Task: estimate the r²SCAN+rVV10 result for Li4SnSe4 (Pnma).
Answer: volume 22.6 Å³ per atom
In the lab, it shows a volume of 22.50 Å³/atom (173 K, diffraction).

Task: estimate the DFT-r2SCAN result for Ba4BiAsO (I4mm).
Answer: volume 35.8 Å³ per atom

Task: estimate the r²SCAN+U result for Sr2Ti6O13 (C2/m).
Answer: volume 12.4 Å³ per atom
Measurements on it find a volume of 12.38 Å³/atom (diffraction).

Task: estimate the DFT-r2SCAN result for SrAg2SiS4 (I-42m).
Answer: volume 21.9 Å³ per atom

Q: What does HSE06+D3 give for magnesium tetraboride (MgB4) (Pnma)?
A: The volume is 8.6 Å³ per atom.
In experiments on it, the volume is 9.04 Å³/atom (diffraction).

Task: estimate the r²SCAN+rVV10 result for Tb5Te4 (I4/m).
Answer: volume 30.5 Å³ per atom

Q: What does HSE06+D3 give for Sr5Ti2N6 (C2/c)?
A: The volume is 17.5 Å³ per atom.

Q: What does r²SCAN+rVV10 give for V2Mo2O11 (R-3m)?
A: The volume is 13.7 Å³ per atom.